DFT results

1. BaCa₂Au₄ [#2], (1-10) face: r²SCAN adsorption energy of whole H2 in r2SCAN -0.08 eV
2. ScMg2Pt [Cmcm]: r²SCAN density 6.02 g/cm³, energy above competing phases 17 meV/atom, cohesive energy 3.98 eV/atom, states at Fermi level 0.50 per eV per atom
3. monoclinic Cu2GeS3 [Cc]: r²SCAN density 4.48 g/cm³, energy above competing phases 9 meV/atom, cohesive energy 3.83 eV/atom [experiment: density = 4.36 g/cm³]
4. Cu₂CdGeSe₃S [#8]: r²SCAN volume 22.2 Å³ per atom
5. MgZn7Se8 [F-43m], (110) surface: r²SCAN surface energy 0.43 J/m²
6. Mo₂AlGe₃ [#1], (010) face: r²SCAN surface energy 1.85 J/m²
7. HfZrNiP [#11], (012) face, slab: large: RPBE adsorption energy of F by RPBE -2.005 eV
8. Cu₂MgSnTe₄ [#121]: r²SCAN density 5.41 g/cm³, energy above competing phases 24 meV/atom, cohesive energy 3.11 eV/atom
9. AcHgBi2 [P4/mmm]: r2SCAN+rVV10 energy of formation -0.64 eV per atom
10. Li5NbO5 [C2/c]: r²SCAN density 3.04 g/cm³, cohesive energy 5.01 eV/atom
11. Sr₃₂V₇WN₃₂ [#1]: HSE06 calculated band gap 0.53 eV
12. La₂Ni₂Bi [#65]: r²SCAN volume 23.9 Å³ per atom
13. Hg₂ZnTe₃ [#9]: the study of doping limits (r2SCAN+rVV10, against HSE06's band edges) n-type doping limit below the conduction-band bottom -0.20 eV, p-type doping limit above the valence-band top -0.47 eV, lower doping limit -0.47 eV
14. scheelite-type ScVO₄, substitutional Na on the Sc site: r2SCAN, against HSE06's band edges defect's acceptor level, above the valence-band top 1.06 eV
15. Sn₅S₇ [#12], (20-1) face: r2SCAN+rVV10 work function 4.42 eV
16. KCuZnTe₂ [#119]: an optimally tuned hybrid with spin-orbit coupling calculated band gap 2.17 eV
17. Sc₃SnB [#221]: r²SCAN volume 20.1 Å³ per atom [experiment: volume = 19.10 Å³/atom (diffraction)]
18. Ag16BiAl15Se8S24 [P1], (112) surface: r²SCAN surface energy 0.48 J/m²
19. Ca₂ScPt₇As₃ [#119], (105) face: r2SCAN+rVV10 surface energy 1.52 J/m²
20. TiRh₂Be [#225], (100) face: r²SCAN surface energy 2.80 J/m²
21. Ga₃SiCN₃ [#31]: the study of doping limits (r2SCAN, against HSE06's band edges) p-type doping limit above the valence-band top 1.91 eV, n-type doping limit below the conduction-band bottom 0.95 eV, higher doping limit 1.91 eV
22. TbCu2Ga2 [P4/nmm]: r²SCAN density 8.41 g/cm³, energy above competing phases 4 meV/atom, states at Fermi level 0.46 per eV per atom
23. Ag2CdGeTe2Se2 [C2]: r2SCAN+rVV10 bulk modulus 43 GPa
24. MnCoP₂ [#26]: r²SCAN density 6.25 g/cm³, energy above competing phases 55 meV/atom, cohesive energy 4.21 eV/atom, states at Fermi level 0.41 per eV per atom